We ran LDA on a 2D form of ReSTe (keeping the WSTe lattice) and found that its calculated bandgap is 0.00 eV.

We ran LDA on cubic CaTiO3 [Pm-3m] and found that its mean atomic volume is 11.1 Å3/atom. Experiment gives CaTiO3 (Pnma) a volume of 11.18 Å³/atom (diffraction).

When orthorhombic PtW$_{4}$Si$_{7}$ [Amm2] (under 4 GPa pressure) is calculated with r²SCAN, the mean atomic volume is 13.6 Å3/atom.

When CrBr2 [C2/m] (at 6 GPa) is calculated with rVV10 (remark: not the ground state), the lowest ω$_{opt}$(Γ) (< 0 if imaginary) is 89.17 cm^-1.

We ran GGA-PBEsol on rhombohedral Sn$_{3}$Zr$_{3}$N$_{8}$ [R$\bar{3}$m] and found that its calculated lowest direct band-gap energy E$_{dir}$ is 1.710 eV.

When monoclinic HfGeSi$_{4}$N$_{8}$ [Pm] is calculated with GGA-PBE (remark: doubtful: it includes the strain energy of another functional's geometry), the formation energy from the elements is -0.89 eV/atom.

When a 2D form of GeBi$_{2}$Te$_{4}$ (under an in-plane biaxial strain of +6%) is calculated with GGA-PBEsol (remark: doubtful), the electron work function is 5.57 eV.

When cubic HfS$_{2}$ [Fm$\bar{3}$m] is calculated with GGA-PBEsol, the formation energy from the elements is -1.29 eV/atom.

We ran LDA on rock-salt SnSe [Fm-3m] and found that its Hill shear modulus is 34.67 GPa, its E$_{Hill}$ is 87.55 GPa, its single-crystal elastic constant C11 is 159.3 GPa, its single-crystal elastic constant C12 is 12.58 GPa, its single-crystal elastic constant C44 is 19.88 GPa and its Poisson's ratio (Hill) is 0.263. Experimentally, SnSe (Pnma) has a Young's modulus of 26.4 GPa (ultrasonic pulse echo). Experimentally, SnSe (α, Pnma) has a shear modulus of 16 GPa and a Poisson's ratio of 0.22.

We ran MACE-MPA-0 (machine-learned potential) on tetragonal Ni$_{3}$PtCo$_{3}$W [P$\bar{4}$m2] and found that its single-crystal elastic constant C44 is 139.9 GPa, its Poisson's ratio (Hill) is 0.281, its polycrystalline longitudinal elastic wave velocity v$_{l}$ is 5.381 km/s, its polycrystalline transverse sound velocity is 2.970 km/s and its elastic-constant Debye temperature T$_{D}$ is 430.4 K.

When trigonal ordered In$_{0.75}$Ga$_{0.25}$Se [P3m1] (under uniaxial strain of +1% in the [11$\bar{2}$0] direction) is calculated with PBE+D3(BJ), the mean atomic volume is 28.2 Å3/atom.

We ran GGA-PBEsol on BaSrTi2O6 [P4/mmm] (on the lattice of BaSrHf2O6) and found that its mean nearest-neighbour (NN) spacing is 2.217 Å and its avg. NN distance at the Ti site (6 neighbors) is 2.060 Å.

We ran GGA-PBE on orthorhombic Hf$_{2}$SnBaO$_{6}$ [Pmm2] and found that its mean atomic volume is 14.6 Å3/atom.

We ran GGA-PBE on rhombohedral ordered In$_{0.5}$Al$_{1.5}$O$_{3}$ [R$\bar{3}$] (remark: doubtful) and found that its direction-averaged hole mass m$_{h}$ (harmonic mean) is 1.363 mₑ.

When Cu3Au-type Pt$_{3}$Ti is calculated with TPSS, the formation energy from the elements is -0.86 eV/atom.

We ran GGA-PBEsol on rhombohedral ordered HgS$_{0.2}$Se$_{0.8}$ [R3m] (+2% uniaxial deformation along [0001], cell otherwise fixed) and found that its E$_{strained}$ − E$_{unstrained}$ is 2.851 meV per atom and its σ$_{uniaxial}$ (tensile > 0) is 1.645 GPa.